DFT results

Ta3NbC4 (Pm-3m), +2.4% biaxial strain in the (001) plane, other dimensions held | GGA-PBE | avg. NN distance rNN: 2.239 Å | minimum first-shell coordination distance d_min of Ta: 2.239 Å | maximum first-shell Ta–neighbour separation r_max: 2.293 Å
HfSn3Se8 (No. 65), at 2 GPa | GGA-PBE (remark: doubtful: the average over energy may be far from the value at the Fermi level itself, and can even change the other way) | D(E) averaged from about 0.4 eV below to about 0.4 eV above EF: 0.347 states/eV per atom
YSc2In2N5 (No. 44), (001) biaxial strain, ε∥ = +2%, ε⊥ = 0 | r²SCAN | strain energy: 13.85 meV atom⁻¹ | average in-plane normal stress (+ tensile, − compressive): 8.445 GPa
WMoSi4 (No. 3), ε_biax = -1.6% in the (010) plane | GGA-PBEsol | strain energy: 11.95 meV atom⁻¹ | average in-plane normal stress (+ tensile, − compressive): -9.163 GPa
beta-BiI (C2/m) | rVV10 | theoretical minimum direct band gap: 0.423 eV; vs measured: band gap = 0.14 eV (ARPES on cleaved)
In4AlP5 (No. 8), -0.75% uniaxial strain parallel to [010] | PBEsol+D3(BJ) | me*: 0.09 m0
zinc-blende GaSb (F-43m) | GGA-PBEsol | shear modulus (VRH average): 30.51 GPa | isotropic Young's modulus in the Voigt–Reuss–Hill (VRH) scheme: 76.27 GPa | elastic stiffness c11: 79.95 GPa | elastic stiffness c12: 36.23 GPa | elastic stiffness c44: 38.14 GPa | νH: 0.250; vs measured: shear modulus = 34.2 GPa (isotropic average of measured elastic constants), Young's modulus = 76 GPa (cubic, 298 K), C11 = 88.5 GPa (single crystal, 298 K, adiabatic), C12 = 40.4 GPa (single crystal, 298 K, adiabatic), C44 = 43.2 GPa (cubic), Poisson's ratio = 0.31 (zincblende)
Lu2GaAlO6 (No. 8) | LDA (remark: doubtful: it includes the strain energy of another functional's geometry) | enthalpy of formation: -3.17 eV atom⁻¹